SrPtAl3 in Fmm2, no. 42 | BLYP | atomic volume 22.3 A^3/atom
ZrSnTe4 in P2/m, no. 10 | r²SCAN+D3(BJ) | atomic volume 32.3 A^3/atom
HfZrCl4Br4 in P2, no. 3 | PET-MAD-S 1.6+D3(BJ) (machine-learned potential) | atomic volume 30.1 A^3/atom
FeCo2B4 in Immm | DFT (r2SCAN) | atomic volume 7.6 A^3/atom
A15 V3Sn | DFT-PBEsol | atomic volume 14.7 A^3/atom; vs measured: volume 14.99 Å³/atom (diffraction)
NaTl2CrCl6 in P-3m1, no. 164 | CHGNet 0.3.0 (machine-learned potential) | atomic volume 31.2 A^3/atom
Y4Co3Ga in Pmm2 | DFT-PBEsol | atomic volume 20.3 A^3/atom
FeZn2 in I4/mmm, no. 139 | DFT-PBEsol | atomic volume 12.7 A^3/atom
rutile molybdenum dioxide | PET-MAD-S 1.6 (machine-learned potential) | atomic volume 10.9 A^3/atom; vs measured: volume 11.02 Å³/atom (diffraction)
AcGaF6 in R-3m, no. 166 | hybrid DFT (HSE06) | atomic volume 12.9 A^3/atom
Co8AlB3 in P422, no. 89 | MACE-MPA-0 (machine-learned potential) | atomic volume 9.5 A^3/atom
Zr2Ta4Mo2SiGe3 in C2 | PET-OMAD-S (machine-learned potential) | atomic volume 16.6 A^3/atom
GaBNP in C2/m | r²SCAN+D3(BJ)-ATM | atomic volume 13.8 A^3/atom
Ru2CoNi in Pmmm, no. 47 | DFT-PBEsol | atomic volume 11.9 A^3/atom
Na3Ba3SbBi2 in P-62m | WC | atomic volume 35.7 A^3/atom
PtNiS4 in P-1, no. 2 | DFT (LDA) | atomic volume 15.3 A^3/atom
CaSnSe2 in P4/mmm, no. 123 | vdW-DF2 | atomic volume 29.5 A^3/atom
Pt5NiGe3 in Amm2, no. 38 | r²SCAN+rVV10 | atomic volume 14.7 A^3/atom
LaRhSi2 in Cmcm, no. 63 | DFT-PBEsol | atomic volume 18.8 A^3/atom
K2SiAsP in Ima2 | vdW-DF3-opt1 | atomic volume 27.4 A^3/atom
Nb2RuTe4 in C2/m, no. 12 | DFT-PBEsol | atomic volume 22.1 A^3/atom
Rh3CuAl2 in P4/mmm, no. 123 | DFT (r2SCAN) | atomic volume 13.0 A^3/atom
Pt5Ag4 in I4/mmm, no. 139 | EAM (force field) | atomic volume 15.3 A^3/atom
AgCuF3 in Pnma, no. 62 | DFT (r2SCAN) (remark: doubtful: it relaxed to a cell whose proportions differ from the given one's by over 8%) | atomic volume 12.4 A^3/atom
HfTi3C2N2 in R3m, no. 160 | DFT (r2SCAN) | atomic volume 10.4 A^3/atom
L21 ScAu2Al | DFT (r2SCAN) | atomic volume 17.6 A^3/atom
Ga2Al2N3P in Cmm2, no. 35 | PET-OMAD-S (machine-learned potential) | atomic volume 13.0 A^3/atom
Mg5Rh4Pt in P4/mmm, no. 123 | DFT (r2SCAN) | atomic volume 14.9 A^3/atom
CsTaP2O8 in C2/m, no. 12 | r²SCAN+rVV10 | atomic volume 16.3 A^3/atom
CdSnO3 (cadmium metastannate) in Pnma, no. 62 | DFT (r2SCAN) | atomic volume 12.1 A^3/atom
Ta3Cd2 in I4/mmm, no. 139 | DFT-PBEsol | atomic volume 18.7 A^3/atom
AlCl3 (aluminum chloride) in R-3, no. 148 | DFT (LDA) | atomic volume 20.6 A^3/atom; vs measured: AlCl3 (C2/m): volume 22.09 Å³/atom (diffraction)